compound & symmetry & system & experiment & theory & remark & result \\
\hline
GeO2 & - & (001) film, about 10 Å thick & - & HSE06 hybrid DFT & - & EA 5.03 eV \\
Sr4GeSeI2 & P2/m & neutral I vacancy (site 2 of 2), 32-atom cell, from the pure elements & - & MACE-MPA-0 (machine-learned potential) & - & ΔE_f 3.53 eV \\
V5Nb3(100) surface & Cmmm & t_film = 7.8 Å & - & HSE06 hybrid DFT & - & calculated energy band gap 0.00 eV \\
beta-titanium & - & - & volume 17.68 Å³/atom (298 K, diffraction) & AM05 & - & volume 16.5 Å3/atom \\
RhRuMgSi(110) surface & F-43m & t_film = 12.6 Å & - & DFT-LDA & doubtful & density of states N(E) averaged over approximately E_F ± 0.2 eV 0.593 states/eV per atom \\
Ni2Pt6Nb & - & thin (100)-oriented layer, ~11 Å thick, indexed on the ordered crystal's axes & - & optB88-vdW & - & density of states N(E) averaged over approximately E_F ± 0.2 eV 0.903 states/eV per atom \\
Fe3As & Pm-3m & - & - & GGA-PBEsol & - & formation energy per atom -0.01 eV/atom \\
YAgAl4Ge2 & R-3m & (10-10) surface, 4.9 Å film & - & HSE06 hybrid DFT & doubtful: it includes the strain energy of another functional's geometry & surface energy γ 1.14 J m-2 \\
BaMg2AuAg & I4mm & (100) surface, 6.7 Å film & - & HSEsol & doubtful: it includes the strain energy of another functional's geometry & surface energy γ 0.72 J m-2 \\
ordered SrNi2Mg1.5Zn1.5 & Cmmm & - & - & BLYP & - & volume 19.5 Å3/atom \\
EuCa2Sn4 & Immm & - & - & r2SCAN meta-GGA & - & density of states N(E) averaged over approximately E_F ± 0.4 eV 0.708 states/eV per atom; spin polarisation in the vicinity of the Fermi level 42.66 %; maximum site-projected spin moment 6.989 μ_B \\
CaIr2O6 & P-31m & (10-11) surface, 13.2 Å film & - & r2SCAN meta-GGA & doubtful & ionization potential 5.35 eV \\
silver(III) oxide (Ag2O3) & Fdd2 & substitutional vanadium on the silver site, 1 in every 12 substituted & - & HSE06 hybrid DFT & doubtful: the cell isn't fully relaxed & calculated widest gap in the density of states around E_F 1.073 eV; calculated energy gap between occupied and unoccupied states 0.522 eV \\
ZnSr2SeO6 & Fm-3m & - & - & RPA@r²SCAN & - & formation energy per atom -2.06 eV/atom \\
NaCl-type barium polonide & - & Sr_Ba defect, 1 in every 16 substituted & - & HSE06 hybrid DFT & doubtful: it includes the strain energy of another functional's geometry & substitutional energy 0.31 eV \\
Rh4Pt5Zn & P4/mmm & - & - & HISS & - & density of states N(E) averaged over approximately E_F ± 0.2 eV 0.797 states/eV per atom \\